According to PET-OMat-S (machine-learned potential), MoSi2-type CuZr₂ has a volume per atom of 19.4 Å3/atom. In experiments on it, the volume is 19.33 Å³/atom (diffraction). According to MACE-MPA-0 (machine-learned potential), hcp aluminum (No. 194) has a volume per atom of 16.5 Å3/atom. In experiments on Al (Fm-3m), the volume is 16.41 Å³/atom (diffraction). According to DFT (LDA), rhombohedral SrSc₂B₂O₇ (No. 155) has a volume per atom of 15.8 Å3/atom. At the DFT-PBE level, rhombohedral Sb (R-3m) (at 2 GPa) shows a unit cell dimension a of 4.335 angstrom, a length of lattice vector c of 11.11 angstrom, a calculated density of 6.707 g/cm³, a mean nearest-neighbor separation of 2.940 angstrom, a smallest first-neighbour distance of antimony of 2.940 angstrom and a largest Sb–ligand distance in the first coordination shell of 2.940 angstrom. Experimentally, Sb (rhombohedral, R-3m) at ambient pressure has a density of 6.7 g/cm³ (293 K). Experimentally, Sb (trigonal, R-3m) at ambient pressure has a = 4.31 Å. At the LAK level, tetragonal MgAg₂SiS₄ (No. 82) (+4.5% biaxial strain in the (001) plane, other dimensions held) shows a calculated Eg of 2.30 eV. According to DFT-PBEsol, a sheet of PbSc2Te4 has a calculated minimum vertical band gap of 1.216 eV. At the PBE+D3(BJ) level, Al2AsBi (P-4m2) shows a volume per atom of 27.1 Å3/atom. At the HSE06@PBE level, monoclinic Sn₃Ge₄Te₇ (No. 12) (+1.5% biaxial strain in the (010) plane) (remark: doubtful: the step to a band edge, which was taken from another method's bands, may not hold here) shows a calculated Eg of 0.28 eV. At the DFT-r2SCAN level, tetragonal K₂Na₃I₅ (No. 139) (remark: without LO-TO splitting) shows a maximum zone-center phonon frequency (no LO-TO splitting) of 164 cm^-1. According to DFT-PBEsol, L12 Pd3Sn (Pm-3m) has a temperature of fusion (T_fus) of 1522 K. As measured, Pd3Sn (Pm-3m) has a melting point of 1601 K. According to r²SCAN+rVV10, WRu11 (R32) has an average DOS within approximately ±0.4 eV of the Fermi level of 0.857 states/eV per atom. At the DFT-HSE06 level, monoclinic Hf₂TiS₃Se₃ (No. 8) (+1.5% biaxial strain in the (001) plane, other dimensions held) shows a calculated Eg of 0.98 eV. According to DFT-PBEsol, βII-lithium orthovanadate (+1.5% biaxial strain in the (001) plane) has a lowest optical phonon frequency at Γ (imaginary shown as negative) of 140.8 cm^-1, a direction-averaged optical dielectric constant of 3.237 and an orientationally averaged refractive index in the long-wavelength limit of 1.799. At the SCAN level, trigonal Pt₄S₃Se₅ (No. 156) (P3m1 order with 25% unlike pairs) (remark: doubtful: the gap is so narrow that the bands may be crossed or inverted) shows a calculated minimum vertical band gap of 0.661 eV. According to DFT-PBEsol, rhombohedral LiBiTi₂O₆ (No. 146) (+2% biaxial strain in the (0001) plane, other dimensions held) (remark: doubtful) has an electron effective mass m* of 0.95 m0. At the GFN1-xTB (tight binding) level, Co2Si (P63/mmc) shows a volume per atom of 10.9 Å3/atom. Measurements on Co2Si (Pnma) find a volume of 10.89 Å³/atom (diffraction). According to DFT-PBE, Zn4InScO7 (P63/mmc) has an isotropic shear modulus μ (Hill approximation) of 47.82 GPa, a VRH Young's modulus of 128.2 GPa, a second-order elastic constant C11 of 211.3 GPa, a second-order elastic constant C12 of 125.0 GPa and a second-order elastic constant C13 of 81.76 GPa. According to DFT-PBEsol, SnWO5 (I4mm) has a heat of formation of -1.74 eV per atom. According to DFT-HSE06, trigonal MgZn₂O₃ (No. 156) (P3m1 order with 17% unlike pairs) (remark: doubtful: it includes the strain energy of another functional's geometry) has a relative energy E_rel (reference: P63mc ordering) of 2.096 meV atom⁻¹. According to revPBE, hexagonal NaNbS₂ (No. 194) (-2.25% biaxial strain in the (0001) plane) has a volume per atom of 18.0 Å3/atom. When unstrained NaNbS2 (P63/mmc) is measured, the volume is 17.81 Å³/atom (diffraction). According to DFT-r2SCAN, tetragonal CaCdZn₆S₈ (No. 111) has a volume per atom of 21.5 Å3/atom. At the DFT (LDA) level, hexagonal BaSrV₂O₆ (No. 187) shows a net spin moment of 0.05 Bohr magnetons per atom. According to revTPSS, hexagonal manganese bismuth (No. 194) (-0.75% biaxial strain in the (11-20) plane) has a calculated Eg of 0.00 eV. Experimentally, unstrained MnBi (low-temperature phase, NiAs type, P63/mmc) has a band gap of 0 eV (metallic, no gap). According to HSE06@PBE, Mg6S5Te (P3m1) has a calculated Eg of 1.93 eV.